With r2SCAN+D4, we obtain for CdZn5SSe5 [Pm] an average electron effective mass of 0.13 m_e. With r2SCAN, we obtain for lead selenide (PbSe2) [I4/mcm] ((001) biaxial strain, ε = -0.75%) a lattice constant a of 6.428 Å, a c of 7.859 Å, a ρ_calc of 7.470 g/cm3, a mean NN distance of 2.648 Å, a smallest first-neighbour distance of lead of 3.194 Å and a maximum distance from Pb to its first-shell neighbors of 3.194 Å. In experiments on unstrained PbSe2 (I4/mcm), a = 6.427, c = 7.703 Å (powder X-ray diffraction). Calculations on zirconium tungsten carbide (Zr5WC3) [P3m1] with PBEsol yield an average volume per atom of 15.9 A^3/atom. With r2SCAN, we obtain for CaMnCr4Se8 [F-43m] (+0.5% uniaxial strain along [111]) a largest atomic spin magnetic moment of 4.443 μB, an E_strain of 0.124 meV per atom and a uniaxial stress (+ tensile, − compressive) of 0.342 GPa. With r2SCAN, we obtain for Pb3CdS2Se2 [R3m] an average volume per atom of 26.3 A^3/atom. Calculations on InGa4PAs4 [Cm] with PBEsol yield a heat of formation of -0.29 eV atom⁻¹. Calculations on Hg4ZnSe2Te3 [Imm2] (+3% shear deformation between [001] and [010]) with r2SCAN yield a theoretical bandgap energy of 0.00 eV. Calculations on gamma-Mg2SiO4 ((001) biaxial strain, ε = -1.2%) with HSE06 yield a theoretical smallest valence-to-conduction band gap at the same k-point of 7.142 eV. Measurements on unstrained Mg2SiO4 (forsterite, Pnma) find a band gap of 7.8 eV. With AFQMC, we obtain for barium beryllium nitride (Ba2BeN2) [I4/mmm] a cohesive energy of the solid of 4.216 eV atom⁻¹. Calculations on LaTaN2Se [P4mm] with r2SCAN yield a hole eff. mass (directional harmonic avg.) of 0.423 m_e. With r2SCAN+rVV10, we obtain for magnesium indium aluminum oxide (MgInAlO4) [R3m] (remark: doubtful: it includes the strain energy of another functional's geometry) a heat of formation of -2.77 eV atom⁻¹. Calculations on Sr3VPO8 [R3m] with HSE06 yield a lattice constant a of 5.523 Å, a c of 19.95 Å, a ρ_calc of 4.469 g/cm3, a mean NN distance of 1.814 Å, a smallest first-neighbour distance of vanadium of 1.667 Å and a maximum distance from V to its first-shell neighbors of 1.696 Å. With HSE06, we obtain for RuSn2 [I4/mcm] (-1.6% biaxial strain in the (100) plane) a DOS within ~0.2 eV of EF of 0.459 states/eV per atom, an E_strain of 8.611 meV per atom and an average in-plane stress (σxx + σyy)/2 (tensile > 0) of -4.496 GPa. With r2SCAN, we obtain for BaSr2ZrSn2O9 [P3m1] an average volume per atom of 13.9 A^3/atom. With r2SCAN+rVV10, we obtain for barium zirconium vanadium oxide (BaZrV2O8) [P-3m1] an average electron effective mass of 1.12 m_e. With WC, we obtain for Cu3Ag [I4/mmm] a DOS within ~0.2 eV of EF of 0.282 states/eV per atom and an average Fermi velocity of 11.30 10⁵ m/s. With PBEsol, we obtain for Al6PAs5 [P-4m2] (at a pressure of 4 GPa) (remark: without LO-TO splitting) an ω_max(Γ) of 449 cm^-1. Calculations on magnesium zinc oxide (Mg2ZnO3) [I4/mmm] (ε_[110] = +2.4%, uniaxial) with r2SCAN yield a theoretical smallest valence-to-conduction band gap at the same k-point of 4.088 eV. Calculations on Tl2HSeBr [P21/m] (+2.4% biaxial strain in the (001) plane, other dimensions held) with PBEsol (remark: without LO-TO splitting) yield an ω_max(Γ) of 2225 cm^-1. Calculations on lanthanum ruthenium cobalt arsenide (LaRuCoAs2) [I-4m2] with BEEF-vdW yield an average volume per atom of 18.7 A^3/atom. With PBEsol+D3(BJ), we obtain for BAl2InN3P [Amm2] (remark: doubtful: it includes the strain energy of another functional's geometry) a heat of formation of -0.73 eV atom⁻¹. Calculations on NbO [Pm-3m] (-1% uniaxial strain along [111]) with HSE12s yield an average volume per atom of 12.2 A^3/atom. Experiment gives unstrained NbO (Pm-3m) a volume of 12.44 Å³/atom (diffraction). With r2SCAN, we obtain for Pd4SO3 [I-42m] a heat of formation of -0.55 eV atom⁻¹. With PBEsol, we obtain for Sc2InC [R-3m] a theoretical bandgap energy of 0.00 eV.